Formula; Space group; Case; Method; Elastic Debye temperature [K]; expt.
hexagonal GeSi2C3; P6_3mc; -; DFT (r2SCAN); 988.5; -
cubic CaSrSn2Se6; Fm-3m; -; SevenNet-l3i5 (machine-learned potential); 196.9; -
monoclinic Ga3AlSbAs3; Cm; -; PET-OMAD-S (machine-learned potential); 302.2; -
Ni; Fm-3m; -; DFT (LDA); 524.5; Debye temperature 477 K (compiled low-temperature limit)
In2AlP3; I-4m2; -; DFT-PBEsol; 342.6; -
InGa2AlSb4; Pmm2; -; PET-OMat-S (machine-learned potential); 228.6; -
TaVC2; P4/mmm; on the lattice of TaNbC2; DFT (r2SCAN); 623.3; -
rhombohedral Bi; -; -; DFT-PBE; 107.7; Debye temperature 116 K (bulk value, not surface)
hexagonal TaSi2; -; -; PET-OMAD-S (machine-learned potential); 504.9; Debye temperature 552 K (from elastic constants, resonant ultrasound)
ScAlO3; Pm-3m; -; rigid-ion Morse (force field); 805.4; -
Al; -; -; EAM (force field); 451.0; Debye temperature 428 K (referred to 0 K)
HfSe2; Pa-3; -; PBE+D3(BJ); 235.8; -